Simulation summary

Within DFT-LDA, LaAg5 in P6/mmm is found to have a density of states within about 0.2 eV of the Fermi level of 0.601 states/eV per atom.
CdTe5 in P2/m (keeping the MnTe5 lattice) was studied in HSE06 hybrid DFT, where its calculated band gap equals 0.00 eV.
Within r2SCAN meta-GGA, SnCdCuAgTe4 in I-4 is found to have a formation energy of -0.27 eV/atom.
Within r2SCAN+D3(BJ)-ATM, HfGeO4 in I41/amd is found to have a formation energy of -2.84 eV/atom.
Cu2CdTiS2Se2 in C2 was studied in HSE06 hybrid DFT, where its calculated smallest direct gap equals 1.760 eV.
Ga3In2Sb5 in I-4m2 was studied in r2SCAN meta-GGA, where its volume equals 31.3 Å³/atom.
AlBrI2 in P-1 was studied in r2SCAN+D3(BJ) (remark: without LO-TO splitting), where its highest zone-center phonon frequency equals 437 cm-1.
Within DFT (PBEsol), TaLiSe3 in R3c is found to have a volume of 21.3 Å³/atom.
Within DFT-LDA, CaBa3 in P-6m2 is found to have a formation energy of 0.03 eV/atom.
Zr2N2S in P-3m1 (-0.8% uniaxial strain parallel to [0001]) was studied in HSE06 hybrid DFT, where its calculated smallest direct gap equals 2.612 eV.
Within SevenNet-l3i5 (machine-learned potential), Zr2Ni2Sn in Cmmm (+1.5% biaxial strain in the (010) plane) is found to have an energy relative to the unstrained cell of 3.471 meV/atom and a mean in-plane stress, positive in tension of 2.081 GPa.
Within HSE06 hybrid DFT, InCuSiGeO6 in R3 is found to have an energy of mixing from CuInGe2O6 and CuInSi2O6 in the R3 structure of 4.013 meV/atom.
D03 GaFe3 (pressure: 4 GPa) was studied in PET-OMat-S (machine-learned potential) (remark: without LO-TO splitting), where its highest zone-center phonon frequency equals 288 cm-1.
MnCu5 in Cmmm was studied in AM05 (remark: doubtful: it includes the strain energy of another functional's geometry), where its formation energy equals 0.11 eV/atom.
Within HSE06 hybrid DFT, BaB2SiO6 in R-3 is found to have a calculated band gap of 6.67 eV.
trigonal BaSi2 in P-3m1 was studied in rev-vdW-DF2, where its volume equals 25.5 Å³/atom. Experiment gives it a volume of 25.20 Å³/atom (diffraction).
Within PET-OMAD-S (machine-learned potential), Ag4MgP2 in P4_2/mnm is found to have a shear modulus (Hill average) of 23.87 GPa, a Young's modulus (Hill average) of 65.49 GPa, an elastic constant C11 of 123.2 GPa, an elastic constant C12 of 68.78 GPa, an elastic constant C13 of 63.83 GPa and an elastic constant C33 of 128.0 GPa.
FeS in P4/nmm (+1% uniaxial strain parallel to [100]) was studied in HSE06+D3(BJ), where its lowest optical phonon at the zone centre (negative if imaginary) equals 269.5 cm⁻¹.
AlB2N3 in Cm (pressure: 16 GPa) was studied in rev-vdW-DF2, where its volume equals 8.0 Å³/atom.
ZnSe in R3m ((0001) in-plane biaxial strain of +1%) was studied in Stillinger-Weber (force field), where its volume equals 23.0 Å³/atom. In experiments on unstrained ZnSe (F-43m), the volume is 22.76 Å³/atom (diffraction).
Within WC, VTaSi2SbP in P4mm is found to have a density of states within about 0.4 eV of the Fermi level of 0.315 states/eV per atom.
Within r2SCAN meta-GGA, InAl3SbAs3 in P3m1 (+3% biaxial strain in the (10-10) plane) is found to have a volume of 26.9 Å³/atom.
Within BEEF-vdW, Cd2MgAsClI2 in Pm (remark: without LO-TO splitting) is found to have a highest zone-center phonon frequency of 286 cm-1.
Within PET-OMat-S (machine-learned potential), Al5Ru3 in P4mm is found to have a shear modulus (Hill average) of 35.29 GPa, a Young's modulus (Hill average) of 96.82 GPa, an elastic constant C11 of 217.7 GPa, an elastic constant C12 of 70.80 GPa, an elastic constant C13 of 97.72 GPa and an elastic constant C33 of 165.8 GPa.